Computed values

We ran WC on zinc-blende Si0.5Ge0.5 in No. 216 (ε_biax = +1.5% in the (001) plane, all other strains zero) and found that its harmonic mean of the directional hole effective masses is 0.101 m_0.
We ran LDA on ordered MoS0.5SeTe0.5 in No. 156 (biaxial ε∥ = +1%, (0001) plane) and found that its calculated band gap is 0.38 eV.
When RuGa in No. 221 (with the lattice vectors of RuSi) is calculated with PBEsol (remark: doubtful), the elastic constant C11 is 462.9 GPa.
We ran LDA on orthorhombic germanium selenide (-1.5% strain applied along the [001] axis) (remark: doubtful: the gap is so narrow that the bands may be inverted) and found that its average electron effective mass is 0.18 m_0.
When SnSiGe2 in P-4m2 (+3.6% uniaxial strain along [001], other dimensions held) is calculated with r2SCAN (remark: without LO-TO splitting), the highest phonon wavenumber at q = 0 (without LO–TO splitting) is 365 cm-1.
We ran PET-MAD-S 1.6 (machine-learned potential) on Ca3AsI3 perovskite and found that its isotropic aggregate VP is 3.848 km s⁻¹, its S-wave velocity of the polycrystalline material is 2.268 km s⁻¹ and its elastic-constant Debye temperature TD is 230.0 K.
Experimentally, HfO2 (P21/c) has a = 5.116, b = 5.172, c = 5.295 Å (on the paper's own axes). Experimentally, unstrained HfO2 (monoclinic, P21/c) has a density of 10.3 g/cm³ (powder). When monoclinic hafnium oxide (-1.5% strain applied along the [100] axis) is calculated with PBE, the lattice parameter along the a axis is 5.090 angstrom, the lattice parameter b is 5.247 angstrom, the cell parameter along the c axis is 5.345 angstrom, the theoretical density is 9.921 g/cm³, the mean nearest-neighbor separation is 2.090 angstrom and the first-shell O bond distance (max.) is 2.260 angstrom.
We ran r2SCAN on clinopyroxene magnesium metagermanate (+3.6% strain along the [001] axis, no transverse cell relaxation) and found that its harmonic mean of the directional hole effective masses is 2.117 m_0.
When a nanosheet of tungsten ditelluride is calculated with PBE, the electronic DOS in a window of about ±0.2 eV centered on the Fermi energy is 0.149 states/eV per atom.
When HfSi2GeO8 in Pm is calculated with PBE+U, the calculated band gap is 3.56 eV.
When ordered Si0.5Ge0.25Sn0.25 in No. 8 is calculated with RPBE+SOC, the electronic DOS in a window of about ±0.4 eV centered on the Fermi energy is 0.116 states/eV per atom.
Experiment gives unstrained MgCl2 (P-3m1) a volume of 22.68 Å³/atom (diffraction). When beta-magnesium chloride in No. 164 (biaxial ε∥ = +1.5%, (0001) plane) is calculated with rVV10, the V/N is 22.8 Å3/atom.
As measured, RbCdCl3 (Pnma) has a formation enthalpy of -856.3 kJ/mol (by solution calorimetry). When rubidium cadmium chloride in No. 186 is calculated with LDA, the heat of formation is -1.63 eV per atom.
We ran PBE on CoAgC2 in No. 38 (with the lattice vectors of CoAgB2) and found that its electronic DOS in a window of about ±0.2 eV centered on the Fermi energy is 0.534 states/eV per atom and its average electron speed at the Fermi level is 2.909 10⁵ m/s.
We ran PBE+D3(BJ) on ordered Hf0.5Ti0.5S2 in No. 164 (+1.2% strain applied along the [0001] axis) and found that its calculated band gap is 0.20 eV.
As measured, La2Al2O6 (R-3c) has a formation enthalpy of -3588 kJ/mol (298 K). We ran WC on lanthanum aluminate in No. 156 (remark: doubtful: it includes the strain energy of another functional's geometry) and found that its heat of formation is -2.88 eV per atom.
We ran PBEsol on lithium hafnate in No. 12 (ε_biax = +3% in the (001) plane, all other strains zero) and found that its calculated band gap is 3.94 eV.
When Mg2Cd4ZnS7 in No. 166 (biaxial ε∥ = -2%, (0001) plane) is calculated with PBE, the strain energy Es is 6.968 meV atom⁻¹ and the average in-plane stress (tensile positive) is -2.960 GPa.
When a nanosheet of WSeTe is calculated with HSE06@PBE, the ionization potential (IP) is 4.94 eV.
When ZB gallium arsenide (biaxial ε∥ = +1%, (001) plane) is calculated with LDA, the strain energy Es is 1.628 meV atom⁻¹ and the average in-plane stress (tensile positive) is 1.167 GPa.
Measurements on InGaO3 (β-Ga2O3 type, C2/m) find a band gap of 3.3 eV (approximate). We ran r2SCAN on InGaO3 in No. 8 and found that its calculated band gap is 1.71 eV.
We ran MACE-MPA-0 (machine-learned potential) on RhCuAl in No. 156 and found that its V/N is 13.6 Å3/atom.
We ran PW91 on copper(II) selenide in No. 225 (remark: doubtful: it includes the strain energy of another functional's geometry) and found that its relative energy vs. the P63/mmc polymorph is 70.99 meV atom⁻¹.
When W0.5Mo0.5SSe (alloy, P63/mmc) is measured, the optical gap is 1.74 eV (nanostructure, UV-Vis absorbance). When ordered W0.5Mo0.5SSe in No. 8 (-0.8% strain applied along the [010] axis) is calculated with HSE06@PBE, the calculated band gap is 1.24 eV.
As measured, unstrained MgSiN2 (wurtzite-type superstructure, orthorhombic, Pna21) has a band gap of 5.6 eV (powder, X-ray absorption and emission spectroscopy). We ran PBE+D3(BJ) on chalcopyrite magnesium silicon nitride in No. 122 (-1.5% strain applied along the [110] axis) and found that its calculated band gap is 3.48 eV.
We ran SCAN on rock-salt yttrium monoselenide and found that its electronic DOS in a window of about ±0.2 eV centered on the Fermi energy is 0.483 states/eV per atom and its average electron speed at the Fermi level is 8.781 10⁵ m/s.
When rock-salt vanadium monoxide in No. 225 is calculated with LDA, the magnetic moment is 0.00 μB per atom.
We ran MACE-MPA-0 (machine-learned potential) on HfTaNb2C4 in No. 12 and found that its V/N is 11.6 Å3/atom.
We ran LDA on KAlHf2O6 in No. 38 and found that its heat of formation is -3.20 eV per atom.
We ran LDA on ScNbSb2Cl2 in No. 187 (with the lattice vectors of ScNbAs2Cl2) and found that its electronic DOS in a window of about ±0.2 eV centered on the Fermi energy is 0.656 states/eV per atom.
We ran WC on NbW3 in Cmmm and found that its V/N is 16.2 Å3/atom.
We ran r2SCAN on ScInAlN3 in No. 164 (ordered P-3m1 structure with 17% unlike-atom pairs) and found that its average electron effective mass is 0.58 m_0.